Simulation summary

CuIr₇ [Fm3̄m, cubic] (-3% (001) biaxial strain) was studied in DFT (PBEsol), where its volume equals 13.4 Å³ per atom.
MnFe₂Pt₂Ni₅ [P4/mmm, tetragonal] (ε_[100] = -1%, uniaxial) was studied in DFT (PBEsol), where its net magnetic moment equals 1.15 μB per atom.
calcium fluoride hydride [F4̄3m, cubic] was studied in PET-OMat-S (machine-learned potential), where its volume equals 13.8 Å³ per atom.
NaLi₂Rh₃S₆ [R3̄, rhombohedral] (ε_[0001] = +0.8%, uniaxial) was studied in vdW-DF-cx (remark: doubtful), where its mean electron effective mass equals 0.39 electron masses.
Fe₂Co₂In [R3̄m, rhombohedral] was studied in DFT (LDA) (remark: without LO-TO splitting), where its highest zone-center phonon frequency equals 271 cm⁻¹.
beta-acetonitrile (ethanenitrile) (ε_[010] = +3%, uniaxial) was studied in M06, where its calculated smallest direct gap equals 9.194 eV.
Mn₃NP [Cmcm, orthorhombic] (FM state) was studied in hybrid DFT (HSE06), where its net magnetic moment equals 2.60 μB per atom.
Within DFT (r2SCAN), CaPtN [P4₂/mmc, tetragonal] (lattice fixed to that of BaPtN) is found to have a calculated band gap of 0.00 eV.
BaSrCaFeO₆ [F4̄3m, cubic] was studied in DFT (LDA) (remark: doubtful: it includes the strain energy of another functional's geometry), where its formation energy equals -2.45 eV per atom.
Within DFT (r2SCAN), Hf4Pt2In5 [P2/m] (-0.75% biaxial strain in the (001) plane) is found to have a volume of 20.8 Å³ per atom.
Within DFT (r2SCAN), Ge₃Si₂C [P3m1, trigonal] (P = 6 GPa) is found to have a change in volume of -5.523 %.
Ni₂Au₄Cu₃Sn₃ [P3m1, trigonal] was studied in DFT (r2SCAN), where its formation energy equals 0.05 eV per atom.
Within DFT (PBEsol), orthorhombic distrontium germanide is found to have a volume of 32.5 Å³ per atom. In experiments on it, the volume is 33.67 Å³/atom (diffraction).
SnIn₂Se₄ [R3̄m, rhombohedral] was studied in DFT (r2SCAN), where its density of states within about 0.2 eV of the Fermi level equals 0.072 states/eV per atom.
Within PBEsol+SOC, columbium [Im3̄m, cubic] ([001] axis strained by -3%, remaining dimensions unchanged) is found to have a calculated band gap of 0.00 eV. When unstrained Nb (Im-3m) is measured, the band gap is 0 eV (a metal, no gap).
Within DFT (r2SCAN), Be₂Hg₃SSe₄ [R3m, rhombohedral] (remark: doubtful: the gap is so narrow that the bands may be inverted) is found to have a hole mass (harmonic mean over directions) of 0.107 m_e.
Within DFT (PBEsol), tungsten(IV) oxide [Fm3̄m, cubic] is found to have a formation energy of -1.51 eV per atom. As measured, WO2 (P21/c) has a formation enthalpy of -570 kJ/mol (298 K).
Within optB88-vdW, InTlF₆ [R3̄, rhombohedral] is found to have a calculated smallest direct gap of 2.787 eV.
Within MS-PBEl, Hf₂SnO [Fdd2, orthorhombic] (P = 4 GPa) is found to have a volume of 17.5 Å³ per atom.
B2 TiAu [Pm-3m] was studied in DFT (LDA), where its density of states within about 0.2 eV of the Fermi level equals 1.689 states/eV per atom, its mean Fermi velocity equals 2.744 10⁵ m/s and its largest spin moment on one atom equals 0.000 μB. In the lab, TiAu (orthorhombic Pmma) shows an ordered moment of 0.15 μB (for Ti, neutron diffraction).
ordered Li₂HfSe₂.₅S₀.₅ [Pm, monoclinic] was studied in DFT (PBEsol), where its onset of strong absorption (10 per μm) equals 2.229 eV, its reflectance at 589 nm equals 31.19 %, its refractive index at 589 nm equals 3.494, its extinction coefficient at 589 nm equals 0.338, its refractive index at 193 nm equals 2.276 and its extinction coefficient at 193 nm equals 1.943.
Mg₅FeNi₂O₈ [P4/mmm, tetragonal] was studied in r²SCAN+rVV10 (remark: not the ground state), where its calculated band gap equals 0.00 eV.
Ag₂ScAlO₄ [R3̄m, rhombohedral] was studied in hybrid DFT (HSE06), where its calculated smallest direct gap equals 3.800 eV.
Within PET-OMAD-S (machine-learned potential), ZrNb₂MoB₄ [R3̄m, rhombohedral] is found to have a bulk modulus of 197 GPa.